First-principles data

Ag<sub>2</sub>Te<sub>3</sub>Mo<sub>3</sub>O<sub>16</sub> [C2] | r2SCAN | average volume per atom: 14.3 Å^3/atom [experiment: volume = 14.22 Å³/atom (293 K, diffraction)]
BiSb<sub>3</sub>S<sub>4</sub>TeSe [Cm] | HSE06+D3(BJ) | formation energy from the elements: -0.33 eV per atom
K<sub>2</sub>CoF<sub>2</sub>Br<sub>2</sub> [C2/m], +2% biaxial strain in the (001) plane, other dimensions held | CHGNet 0.3.0 (machine-learned potential) (remark: without LO-TO splitting) | highest-frequency Γ mode without LO–TO splitting: 373 cm⁻¹
HfNb2 [Cmmm], on the lattice of TaNb2 | r2SCAN (remark: without LO-TO splitting) | highest-frequency Γ mode without LO–TO splitting: 220 cm⁻¹
Ga<sub>5</sub>P<sub>2</sub>As<sub>2</sub>Sb [Imm2] | PBEsol | harmonic mean of the directional hole effective masses: 0.252 m₀ | Hill shear modulus: 43.56 GPa | Young's modulus (Voigt–Reuss–Hill average): 108.2 GPa | Poisson's ratio (Voigt–Reuss–Hill average): 0.242 | Vickers hardness predicted by an empirical model: 6.578 GPa
Fe3Ge [Pm-3m], -1% uniaxial strain along [111] | SevenNet-0 (machine-learned potential) | lowest q = 0 optical phonon frequency ν<sub>opt</sub> (minus sign if imaginary): 67.13 cm⁻¹
MgLaMn<sub>2</sub>Al [I-4m2] | HSE06 (remark: doubtful: it relaxed to a cell whose proportions differ from the given one's by over 8%) | formation energy from the elements: -0.02 eV per atom
HgGa<sub>4</sub>P<sub>4</sub>S [R3m] | HSE06 | computed minimum direct energy gap: 2.116 eV
RbZnAs [P4/nmm] | r2SCAN0 | computed energy gap: 1.51 eV
InAl<sub>2</sub>GaTeSe<sub>3</sub> [Cm] | r2SCAN+D3(BJ) | formation energy from the elements: -0.65 eV per atom
ZnCd<sub>3</sub>SSe<sub>2</sub>Te [Cm], +3% uniaxial strain along [010] | HSE06 (remark: without LO-TO splitting) | highest-frequency Γ mode without LO–TO splitting: 263 cm⁻¹
wurtzite InSb [P63mc] | HSE06 | computed energy gap: 0.27 eV [experiment: InSb (zincblende, F-43m): band gap = 0.17 eV (300 K)]
Mg<sub>4</sub>ZnS<sub>5</sub> [I-4m2] | PBEsol | Debye temperature from elastic wave velocities: 345.4 K
HgZn<sub>3</sub>SeTe<sub>3</sub> [Pmm2] | r2SCAN+D3(BJ)-ATM | lowest q = 0 optical phonon frequency ν<sub>opt</sub> (minus sign if imaginary): 26.22 cm⁻¹
In<sub>3</sub>Ga<sub>2</sub>Al<sub>2</sub>As<sub>7</sub> [I-4m2] | r2SCAN | average volume per atom: 25.1 Å^3/atom
In<sub>5</sub>P<sub>4</sub>Sb [I-4] | PET-OMat-S (machine-learned potential) | bulk modulus B: 52 GPa